Calculated properties

DFT-HSE06 run on CoLa2N2 (space group No. 139) finished: calculated band gap = 0.00 eV
r²SCAN+U shifted to the HSE06 gap run on Ba5Fe3O15W2 (space group No. 12) finished: static refractive index n(0) = 2.30, ion-clamped dielectric constant = 5.29, optical constant n at 589 nm = 2.38, zero-frequency electronic birefringence Δn(0) = 0.073, Δn at 589 nm = 0.028, threshold energy for direct absorption of 1 per micrometer = 1.32 eV
DFT-r2SCAN run on SiZr2 (space group No. 189) finished: bare plasma frequency ω_pl = 2.72 eV, Fermi velocity v_F (rms) = 3.26 ×10⁵ m/s, ρλ = 23.5 ×10⁻¹⁶ Ω m², lowest Drude plasma frequency = 1.77 eV, highest plasma frequency ω_p in any direction = 3.99 eV, electrical resistivity times electron mean free path (ρ·λ) for transport along the best axis = 11.1 ×10⁻¹⁶ Ω m²
DFT-r2SCAN run on NiZr3 (space group No. 62) finished: color coordinate L* = 80, a* = -1, CIELAB yellow-blue coordinate b* = 3, C* = 3
DFT-r2SCAN run on BBiCdF10 (space group No. 14) finished: effective mass of electrons at an angle of 5° to the normal of the ab plane = 0.89 m_e, effective mass of electrons along the crystallographic b axis = 0.90 m_e, effective mass m_n* for electrons 5° away from the a axis = 1.2 m_e
DFT-r2SCAN run on CsNi2S3 (space group No. 164) finished: Bader partial charge averaged over Cs sites = 0.81 e, Bader partial charge averaged over Ni sites = 0.58 e, Bader partial charge averaged over S sites = -0.65 e
DFT-r2SCAN run on BLaO3 (space group No. 40) finished: V/N = 13.8 Å³/atom [experimental value: BLaO3 (Pnma): volume = 12.52 Å³/atom (diffraction)]
DFT-r2SCAN run on Ca2Cu2Pd (space group No. 71) finished: C11 = 121 GPa, C12 = 70.1 GPa, C13 = 30.9 GPa, C22 = 110 GPa, C23 = 37.0 GPa, C33 = 87.9 GPa
DFT-r2SCAN run on CdCr4MgSe8 (space group No. 216) finished: effective density of states in the valence band at room temperature = 2.6e+20 cm^-3, ΔE to next VB (same spin) = 0.00 eV, absolute VBM↑–VBM↓ separation = 0.11 eV
r²SCAN+rVV10 run on C16H18Cu3N2O18P4 (space group P-1) finished: magnetic moment = 0.00 μB/atom
DFT-r2SCAN run on Cu2In2Pd2TiZr (space group No. 115) finished: absorption cross section per unit volume of a small sphere in water from 400 to 700 nm = 14 μm²/μm³, absorption cross section per unit volume of a small sphere in water from 700 to 1350 nm = 5.8 μm²/μm³
DFT-r2SCAN run on AgLaOS (space group No. 54) finished: energy above the hull (EAH) = 0.0 meV per atom, cohesive energy = 5.38 eV per atom, volumetric mass density = 6.33 g/cm^3 [experimental value: AgLaOS (P4/nmm): density = 6.3 g/cm³ (directly measured, not from X-ray cell, measured density)]
DFT-r2SCAN run on RhRuY2Zn (space group No. 44) finished: C44 = 20.8 GPa, C55 = 35.5 GPa, C66 = 43.6 GPa
r²SCAN+SOC run on C2H10Cl2N2 (space group No. 14) finished: band gap E_g including spin-orbit coupling (r2SCAN) = 5.95 eV
r²SCAN+SOC run on Ga2S2Te2Zn (space group No. 5) finished: band gap E_g including spin-orbit coupling (r2SCAN) = 1.23 eV
r²SCAN+SOC run on Ba4In2O7 (space group No. 63) finished: VB spin splitting = 0.00 meV, valence-band spin-splitting coefficient α = 0.00 eV Å, conduction-band spin splitting = 0.00 meV, spin-splitting parameter α of the conduction band = 0.00 eV Å
DFT-r2SCAN run on CaMg2NSb (space group No. 123) finished: electron density-of-states effective mass = 0.22 m_e, N_C (300 K) = 2.7e+18 cm^-3, ΔE to next CB = 0.04 eV, m_h* = 0.22 m_e, valence band DOS mass = 0.58 m_e, effective density of states in the valence band at room temperature = 1.1e+19 cm^-3
DFT-r2SCAN run on Sc6In2BO (space group Fm-3m) finished: orbital-resolved DOS at E_F for Sc 3d (eV⁻¹ per Sc atom) = 0.63, orbital-resolved DOS at E_F for In 5s (eV⁻¹ per In atom) = 0.001, orbital-resolved DOS at E_F for In 5p (eV⁻¹ per In atom) = 0.012, orbital-resolved DOS at E_F for B 2p (eV⁻¹ per B atom) = 0.029, orbital-resolved DOS at E_F for O 2p (eV⁻¹ per O atom) = 0.014
r²SCAN+SOC run on GaO5RhSr2 (space group No. 36) finished: VB spin splitting = 3 meV, valence-band spin-splitting coefficient α = 0.06 eV Å, conduction-band spin splitting = 0.00 meV
r²SCAN+rVV10 run on CaLa2BiN (space group P4/mmm) finished: La quadrupolar coupling magnitude = 155 MHz, highest La NQR frequency = 33.1 MHz, bismuth electric field gradient (V_zz) = -14.3 ×10²¹ V/m², asymmetry parameter η of the Bi EFG tensor = 0.00, Bi quadrupolar coupling magnitude = 146 MHz, highest Bi NQR frequency = 24.4 MHz
r²SCAN+rVV10 run on Rb4Ce3US8 (space group R-3m) finished: distance between the nearest uranium and sulfur atoms = 2.85 Å, distance between the nearest cerium and sulfur atoms = 2.88 Å, distance between the nearest rubidium and sulfur atoms = 3.34 Å
r²SCAN+rVV10 run on Tl2AgZnBr5 (space group Cmc21) finished: energy above the hull (EAH) = 16 meV per atom, cohesive energy = 2.74 eV per atom, volumetric mass density = 6.13 g/cm^3, ΔH_f (incl. SOC) = -0.817 eV per atom
DFT-r2SCAN run on PtSiY2 (space group No. 11) finished: absorption cross section per unit volume of a small sphere in water from 400 to 700 nm = 22 μm²/μm³, absorption cross section per unit volume of a small sphere in water from 700 to 1350 nm = 5.0 μm²/μm³
r²SCAN+rVV10 run on At4PbSn (space group No. 10) finished: Bader partial charge averaged over Pb sites = 0.85 e, Bader partial charge averaged over Sn sites = 0.81 e, Bader partial charge averaged over At sites = -0.42 e